DFT results

formula & space group & case & functional & result & lab value \\
\hline
Cu$_4$SnTe$_4$ & C2/m, no. 12 & - & r2SCAN & volume 25 Å³/atom & - \\
Cu$_4$OSe & Cmc2$_1$, no. 36 & - & r²SCAN+rVV10 & net magnetic moment 0.0 μB/atom & - \\
Ti$_5$W & C2/m, no. 12 & - & LDA & formation energy 0.0 eV/atom & - \\
CuF$_5$Mo & C2/c, no. 15 & - & HSE06 & computed least direct gap 1.88 eV; density 4.24 g/cm³; energy above competing phases 37 meV/atom & - \\
Rh3CuAl4 & P4/mmm & - & r2SCAN & net magnetic moment 0.0 μB/atom & - \\
CoFeNa$_2$O$_6$ & C2/m, no. 12 & - & r2SCAN & computed band gap 0.0 eV & - \\
GeO$_6$W$_2$ & C2/c, no. 15 & - & r2SCAN & density 8.05 g/cm³; energy above competing phases 119 meV/atom; cohesive energy 6.05 eV/atom; states at Fermi level 0.10 per eV per atom & - \\
In$_4$O$_5$W & P2$_1$/c, no. 14 & - & r2SCAN & density 7.35 g/cm³; energy above competing phases 46 meV/atom; cohesive energy 4.69 eV/atom; states at Fermi level 0.15 per eV per atom & - \\
GaGeHgLi$_2$Sb & P3m1, no. 156 & - & r²SCAN+D4 & bulk modulus 50 GPa & - \\
BaO$_5$Sn$_2$ & P$\bar{1}$, no. 2 & nonmagnetic calculation & r2SCAN & formation energy -2.2 eV/atom & - \\
BMn$_2$O$_5$ & Cmcm, no. 63 & - & HSE06 & computed band gap 0.0 eV & - \\
Fe3NS2 & C2 & - & r2SCAN & formation energy -0.4 eV/atom & - \\
B$_6$MnYZr & Pbam, no. 55 & - & r2SCAN & volume 10 Å³/atom & - \\
TaMnFe2OsGe & Cmc21 & - & r²SCAN+rVV10 & density 12.15 g/cm³; energy above competing phases 31 meV/atom; cohesive energy 5.91 eV/atom; states at Fermi level 0.38 per eV per atom & - \\
HgZn2In4Se9 & C2 & light: sun, lifetime: 1, gap: G0W0, bands: semilocal & G0W0 from r²SCAN, with r²SCAN's spin-orbit correction & computed band gap in the cell 1.80 eV & - \\
Hf2GeO6 & C2/c & - & r2SCAN & computed least direct gap 5.08 eV & - \\
Gd4O5 & C2/m & - & r2SCAN & density 7.87 g/cm³; energy above competing phases 58 meV/atom; cohesive energy 6.75 eV/atom & - \\
Fe$_2$Ge$_2$Y & I4/mmm, no. 139 & (102) slab & PBEsol & surface energy 1.8 J/m2 & - \\
Cd$_2$Na$_6$O$_8$ & R3m, no. 160 & - & r²SCAN+rVV10 & shear modulus 20 GPa; Young's modulus 54 GPa & - \\
CoFeSe$_3$ & C2/c, no. 15 & - & r²SCAN+rVV10 & volume 19 Å³/atom & - \\
BBe$_3$LiO$_5$ & P2$_1$, no. 4 & - & diffusion Monte Carlo on cohesion (with LDA's fixed nodes, against r²SCAN) & correction by diffusion Monte Carlo to the cohesive energy -0.10 eV per atom & - \\
S$_9$W$_4$ & R3m, no. 160 & - & r²SCAN+D4 & step in the vacuum level across a free layer 0.73 eV & - \\
Zn$_2$V$_2$O$_7$ (zinc pyrovanadate) & P$\bar{1}$, no. 2 & wavelength: 589 & HSE06 with independent particles, at 589 nm & refractive index at 589 nm, if that lies below the direct gap, on HSE06's bands 2.14; birefringence at 589 nm, if that lies below the direct gap, on HSE06's bands 0.138 & - \\
Ag$_2$CoGe$_2$Te$_5$ & P2$_1$, no. 4 & - & r²SCAN+rVV10 & formation energy 0.0 eV/atom & - \\
γ-manganese selenide & - & - & r²SCAN+rVV10 & volume 25 Å³/atom & volume 24.70 Å³/atom (diffraction) \\
Li$_3$O & P$\bar{3}$m1, no. 164 & - & r2SCAN & formation energy -1.4 eV/atom & - \\
Ca$_2$Cu$_3$Mn$_3$O$_{24}$Tc$_8$ & P$\bar{4}$m2, no. 115 & - & r²SCAN+U & formation energy -1.8 eV/atom & - \\
TcAl2 & I4/mmm & - & r2SCAN & density 5.87 g/cm³; energy above competing phases 68 meV/atom; cohesive energy 4.93 eV/atom; states at Fermi level 0.66 per eV per atom & - \\
As$_5$LaW$_2$ & P2$_1$/c, no. 14 & - & r²SCAN+rVV10 & volume 21 Å³/atom & - \\
α-beryllium chloride & - & - & r2SCAN & net magnetic moment 0.0 μB/atom & - \\
MoP$_2$V & P$\bar{6}$m2, no. 187 & - & r2SCAN & net magnetic moment 0.0 μB/atom & - \\
Nb2O3 & C2/c & (110) surface & r2SCAN & surface energy 1.3 J/m2 & - \\